DFT results

We ran LDA on 8H-SiC (P63mc) and found that its cell volume per atom is 10 Å³ per atom. As measured, it has a volume of 10.34 Å³/atom (8-layer polytype, diffraction). We ran SOGGA on In3AlAs4 (R3m, #160) (remark: doubtful: the gap is so narrow that the bands may be crossed or inverted) and found that its calculated Eg is 0.1 eV. We ran r2SCAN on GaAl3AsSb3 (R3m, #160) (uniaxially strained by -3% along [1-100]) (remark: without LO-TO splitting) and found that its highest-frequency Γ mode without LO–TO splitting is 361 1/cm. We ran PBEsol on MgTe (R3m) and found that its C33 is 57.08 GPa, its C44 is 9.91 GPa, its Voigt-Reuss-Hill Poisson ratio ν_VRH is 0.359, its longitudinal wave speed cL in a polycrystal is 3.699 km/s, its S-wave velocity of the polycrystalline material is 1.735 km/s and its θD^el is 180.6 K.